DFT results

formula, space group, case, functional, remark, result, experiment
SmSF, P4/nmm, -, HISS, doubtful, computed band-gap energy 1.85 eV, band gap 2.53 eV (optical absorption edge)
La₂ReO₅ (101) surface, I4/m, 9.9 Å thick film, DFT (PBEsol), -, specific surface energy 1.11 J/m², -
Ti₂Rh, I4/mmm, "Fe_Ti defect, 1 of 18 replaced", rMS-RPBEl, doubtful: it includes the strain energy of another functional's geometry, substitution energy E_sub 1.22 eV, -
Ca₄PtAu (101) surface, P4/mmm, 12.1 Å thick film, r2SCAN+D3(BJ), -, electronic DOS in a window of about ±0.2 eV centered on the Fermi energy 0.327 states/eV per atom, -
LiAuP₂ (010) surface, C2/m, 8.0 Å thick film, TM, doubtful: it includes the strain energy of another functional's geometry, specific surface energy 0.95 J/m², -
PbBi₂S₄, R3̄m, "neutral Pb_Bi defect, supercell of 28 atoms", BEEF-vdW, -, computed widest gap in the density of states around E_F 0.916 eV; computed ε(lowest unoccupied) − ε(highest occupied) 0.000 eV, -
Ti₂NbTa₂C₅, R3̄m, "neutral V_Ta defect, 40 atoms per supercell, pure elements as reference", hybrid DFT (HSE06), doubtful: it includes the strain energy of another functional's geometry, formation enthalpy 6.25 eV, -
MgScPd6, P4/mmm, "neutral Pd-on-Mg antisite, 32-atom cell, from the pure elements", BEEF-vdW, doubtful: it includes the strain energy of another functional's geometry, formation enthalpy 1.72 eV, -
Au₂CuIn (100) surface, I4/mmm, 6.3 Å thick film, DFT-LDA, -, computed band-gap energy 0.00 eV, -
Mo₅Al, C2/m, -, EAM (force field), -, G_H 92.95 GPa; Hill-averaged Young's modulus 240.7 GPa; Poisson's ratio (Hill) 0.295; polycrystalline longitudinal sound velocity 6.016 km s⁻¹; transverse wave speed c_T in a polycrystalline solid 3.244 km s⁻¹; Debye characteristic temperature from elastic data 428.9 K, -
Pt₃Cu₂Al₁₀, C2/m, "neutral V_Al defect (site 2 of 5), 45 atoms per supercell, pure elements as reference", r2SCAN+SOC, doubtful: it includes the strain energy of another functional's geometry, formation enthalpy 2.39 eV, -
ZrNbFeCo₃, R3m, -, PET-OMat-S (machine-learned potential), -, transverse wave speed c_T in a polycrystalline solid 2.991 km s⁻¹; Debye characteristic temperature from elastic data 418.6 K, -
SrCuBiSe₃ (010) surface, P2₁/m, 8.2 Å thick film, DFT (PBEsol), -, specific surface energy 0.49 J/m², -
zinc blende Si₀.₅Ge₀.₅, -, "Re_Si defect, 1 of 27 replaced", r2SCAN+rVV10, -, net μ_spin per cell 1 μB; largest local spin magnetic moment μ_spin 0.657 μB, -
Ti₆BP₂, P6̄2m, "neutral Hᵢ defect, supercell of 27 atoms", r2SCAN+D3(BJ)-ATM, -, electronic DOS in a window of about ±0.4 eV centered on the Fermi energy 0.415 states/eV per atom, -
wurtzite GaP, P63mc, "Li substituting for Ga, 1 in 18", DFT (r2SCAN), -, unit-cell edge length a 3.834 Å; c-axis lattice parameter 6.364 Å; ⟨d⟩ from the doped site to its 4 NNs 2.400 Å; ΔV_atom/V_atom -0.009 %, -
TaTi₂Mo₅, P4₂/mmc, -, DFT (PBEsol), -, E_form -0.12 eV atom⁻¹, -
H₂MnPCO₆, C2/m, "Cd_Mn defect, 1 of 4 replaced", hybrid DFT (HSE06), -, computed widest gap in the density of states around E_F 4.470 eV; computed ε(lowest unoccupied) − ε(highest occupied) 4.470 eV; net μ_spin per cell 15 μB; largest local spin magnetic moment μ_spin 4.481 μB, -
Zr₄S₅SeTe₂, Pm, "2D sheet, 1L", r2SCAN+SOC, -, computed minimum direct energy gap 0.308 eV, -
Ba₂TiMnSe₆, -, "(101̄0)-oriented film, ca. 12 Å thick, outermost selenium exchanged for sulfur", HISS, -, net magnetization 0.30 μB per atom, -
SnSe2, Fdd2, -, WC, doubtful: it includes the strain energy of another functional's geometry, E_form -0.21 eV atom⁻¹, SnSe2 (P-3m1): formation enthalpy -124.7 kJ/mol (298 K)
CuZn₂AlSe₄, Pm, -, hybrid DFT (HSE06), -, unit-cell edge length a 6.570 Å; unit cell dimension b 3.973 Å; c-axis lattice parameter 6.936 Å; crystal density 4.926 g/cm^3; average nearest-neighbour interatomic distance 2.403 Å; mean separation ⟨d⟩ between copper and its 4 closest neighbors 2.429 Å, -
TaNbMoRh, F-43m, "neutral Rh vacancy, 32-atom cell, from the pure elements", hybrid DFT (HSE06), doubtful: it includes the strain energy of another functional's geometry, formation enthalpy 2.96 eV, -
Mg₄Te₃SO₁₆, P4̄3m, -, SevenNet-l3i5 (machine-learned potential), -, maximum zone-centre vibrational frequency of the computational cell 1123 cm⁻¹, -